At the r2SCAN level, FePt2 (I41/amd) shows a volume of 14.4 Å³/atom. According to r2SCAN, BiKS2 (R-3m, rhombohedral) has a volume of 27.3 Å³/atom. In experiments on it, the volume is 27.18 Å³/atom (293 K, diffraction). According to r2SCAN, L10-ordered IrMn has a volume of 13.6 Å³/atom. In the lab, IrMn (P4/mmm) shows a volume of 13.53 Å³/atom (diffraction). According to r2SCAN, Sr4As2O (I4/mmm) has a volume of 27.4 Å³/atom. According to r2SCAN, CuSnZr (Pnma, orthorhombic) has a volume of 18.6 Å³/atom. At the HSE06 level, Sr3Fe2O5 (Immm) shows a volume of 14.5 Å³/atom. According to r2SCAN, BaCd4Ge3 (P4/mmm, tetragonal) has a volume of 24.4 Å³/atom. According to PBEsol, Al3FeMn2 (P4/mmm, tetragonal) has a volume of 12.2 Å³/atom. According to PBEsol, Pt2Si3 (P63/mmc, hexagonal) has a volume of 15.8 Å³/atom. According to r2SCAN+rVV10, Al4BaS7 (Pmn21, orthorhombic) has a volume of 22.5 Å³/atom. As measured, it has a volume of 22.61 Å³/atom (293 K, diffraction). According to r2SCAN, ordered ZnTe0.2S0.8 (I-4m2, tetragonal) has a volume of 21.2 Å³/atom. According to r2SCAN, MgCoGa (Cmcm) has a volume of 14.6 Å³/atom. At the r2SCAN level, AlNbO6Sr2 (Fm-3m, cubic) shows a volume of 11.8 Å³/atom. According to r2SCAN, MgPt (P213) has a volume of 16.0 Å³/atom. At the r2SCAN+U+rVV10 level, Cu2MoO5 (C2/m) shows a volume of 13.1 Å³/atom. At the r2SCAN level, β-Ni2P2Th shows a volume of 15.1 Å³/atom. At the r2SCAN level, Ba3F2N2Sr (Cm, monoclinic) shows a volume of 21.9 Å³/atom. According to r2SCAN, CrRu (P63/mmc, hexagonal) has a volume of 12.6 Å³/atom. At the r2SCAN+rVV10 level, Cu2S3SiTeZn (P1, triclinic) shows a volume of 19.6 Å³/atom. At the r2SCAN+rVV10 level, CaIO2Sb (P21/m, monoclinic) shows a volume of 21.8 Å³/atom. According to r2SCAN, IrNi2Sc3 (P-3m1, trigonal) has a volume of 16.0 Å³/atom. According to r2SCAN, FeO6PdSr2 (R-3, rhombohedral) has a volume of 11.8 Å³/atom. According to r2SCAN+rVV10, MgZnSe2 (P-4m2) has a volume of 24.2 Å³/atom. At the r2SCANh level, CuO6Ra2Te (I4/mmm, tetragonal) shows a volume of 14.3 Å³/atom. According to r2SCAN, Be17Ca12O29 (F-43m, cubic) has a volume of 11.8 Å³/atom. As measured, it has a volume of 11.89 Å³/atom (diffraction). At the r2SCAN level, MgRh8Sn2 (Immm) shows a volume of 15.7 Å³/atom. According to r2SCAN, rock-salt GeTh has a volume of 28.3 Å³/atom. In experiments on it, the volume is 27.72 Å³/atom (diffraction). According to r2SCAN, CMn3 (Pnma, orthorhombic) has a volume of 10.7 Å³/atom. At the r2SCAN level, Ca7Na (Fm-3m, cubic) shows a volume of 42.6 Å³/atom. At the r2SCAN level, Hf3Si2 (P4/mbm, tetragonal) (spin-paired calculation) shows a volume of 17.9 Å³/atom. At the r2SCAN level, CuErIn (P-62m, hexagonal) shows a volume of 20.3 Å³/atom. According to r2SCAN, zinc-blende BeS (F-43m, cubic) has a volume of 14.4 Å³/atom.